WO3 in Pm-3m, -2% uniaxial strain along [110] | PET-OMAD-S (machine-learned potential) (remark: without LO-TO splitting) | highest optical phonon frequency at Γ: 614 cm-1
HfZrSe4 in Pc, monoclinic, in the unit cell of HfVSe4 | LAK | calculated min. direct gap: 1.008 eV
B2 ScCd in Pm-3m | SevenNet-0 (machine-learned potential) | Voigt–Reuss–Hill shear modulus: 12.81 GPa | E_Hill: 36.00 GPa | elastic tensor component C11: 70.86 GPa | elastic tensor component C12: 59.99 GPa | elastic tensor component C44: 22.45 GPa | isotropic Poisson ratio (VRH): 0.406
WReO6 in P4/mmm, tetragonal | PET-OMat-S (machine-learned potential) | Voigt–Reuss–Hill shear modulus: 134.7 GPa | E_Hill: 337.1 GPa | elastic tensor component C11: 601.2 GPa | elastic tensor component C12: 41.64 GPa | elastic tensor component C13: 37.72 GPa | elastic tensor component C33: 597.9 GPa
high quartz (SiO2), +2% uniaxial strain parallel to [0001] | DFT (r2SCAN) | volume per atom: 13.7 Å³ per atom [expt.: unstrained SiO2 (P6222): volume 13.23 Å³/atom (diffraction)]
Cs2AuInBr6 in I4/mmm, tetragonal, in the unit cell of Cs2AgInBr6 | DFT (PBE) | ⟨d_NN⟩: 2.886 angstrom | ⟨d_NN⟩ (Au site, 6-fold coordination): 2.824 angstrom
HfSi5N8 in Pm | GFN1-xTB (tight binding) | volume per atom: 12.0 Å³ per atom
TiC in Fm-3m, cubic, in the unit cell of VC | DFT (PBEsol) | near-Fermi-level density of states (DOS, window half-width ≈ 0.2 eV): 0.136 states/eV per atom
Cu2GaAl2 in P3m1, trigonal | DFT (PBEsol) | ρ: 5.723 g cm⁻³ | ⟨d_NN⟩: 2.456 angstrom | unit cell dimension a: 4.110 angstrom | c-axis lattice parameter: 4.974 angstrom | ⟨d_NN⟩ (Cu site, 11-fold coordination): 2.602 angstrom
CdMnSeTe in P3m1, trigonal | DFT (PBEsol) | net magnetic moment μ: 1.25 μ_B/atom
CrFeB8 in P2/m, monoclinic, -3% uniaxial strain parallel to [100] | DFT (PBEsol) | volume per atom: 7.0 Å³ per atom
Pd2SeS3 in Pc, monoclinic, (001) biaxial strain, ε = -0.8% | DFT (PBE) | near-Fermi-level density of states (DOS, window half-width ≈ 0.4 eV): 0.199 states/eV per atom
TaWMo2P4 in Amm2, orthorhombic, (001) biaxial strain, ε = +1% | DFT (r2SCAN) | volume per atom: 15.0 Å³ per atom
Cs2Sn2Cl3Br3 in P-4m2 | DFT (PBE) | volume per atom: 38.5 Å³ per atom
MgZn5O6 in P-4m2, tetragonal | DFT (PBE) | E_f: -1.63 eV/atom
TiRu3O8 in P2/m, -2% biaxial strain in the (001) plane | DFT (PBEsol) | longest center-to-vertex distance in the O coordination polyhedron: 1.981 angstrom | out-of-plane strain ε_⊥ for the (001) orientation: 2.998 %
orthorhombic BaI2 in Pnma, orthorhombic, +0.75% uniaxial strain parallel to [100] | PET-OMat-S (machine-learned potential) | volume per atom: 44.5 Å³ per atom [expt.: unstrained BaI2 (Pnma): volume 42.18 Å³/atom (diffraction)]
CoNiAl2 in P4/mmm, tetragonal, P = 8 GPa | MACE-MPA-0 (machine-learned potential) | volume per atom: 11.3 Å³ per atom
Sn3GeSi2N8 in Imm2, orthorhombic, (010) biaxial strain, ε = -2.4% | HSE06@PBE | calculated band gap: 1.90 eV
GeS, sheet | DFT (LDA) | E_vac − E_VBM: 4.68 eV
HgZnAl6 in P4/mmm, tetragonal, (110) biaxial strain, ε = +1.2% | PET-OMat-S (machine-learned potential) | volume per atom: 17.6 Å³ per atom
NaH in Fm-3m, -1% biaxial strain in the (001) plane | DFT (LDA) | calculated min. direct gap: 4.536 eV
Pt2Se3Te in P-3m1 | DFT (r2SCAN) | near-Fermi-level density of states (DOS, window half-width ≈ 0.4 eV): 0.275 states/eV per atom
Co3Pd4Ni3 in Cm, monoclinic | EAM (force field) (remark: without LO-TO splitting) | highest optical phonon frequency at Γ: 267 cm-1
K2Au2I3Cl3 in Fmm2, orthorhombic | DFT (r2SCAN) | calculated band gap: 0.59 eV
MgNiZn8O10 in Cm, monoclinic | PBE+U | largest local magnetic moment (spin contribution): 1.810 Bohr magnetons
orthorhombic-I ZrO2 | HSE06@PBE | calculated min. direct gap: 5.537 eV [expt.: ZrO2 (monoclinic, P21/c): smallest direct gap 5.3 eV (electron energy loss spectroscopy)]
TaNb3 in Fm-3m, cubic | DFT (r2SCAN) | near-Fermi-level density of states (DOS, window half-width ≈ 0.2 eV): 1.412 states/eV per atom | Fermi velocity averaged over the Fermi surface: 5.488 10⁵ m/s
W2MoS5Se, nanosheet | DFT (PBE) (remark: doubtful) | electron affinity χ: 3.82 eV
Cr3P in I-42m, tetragonal | PET-OMat-S (machine-learned potential) | lowest zone-center optical phonon frequency (negative if imaginary): -64.05 cm-1
Nb2W2SSe7 in Pm, monoclinic | PBE+D3(BJ) | E_f: -0.74 eV/atom
MoP in P63/mmc, hexagonal, (10-10) biaxial strain, ε = +3% | WC | near-Fermi-level density of states (DOS, window half-width ≈ 0.2 eV): 0.454 states/eV per atom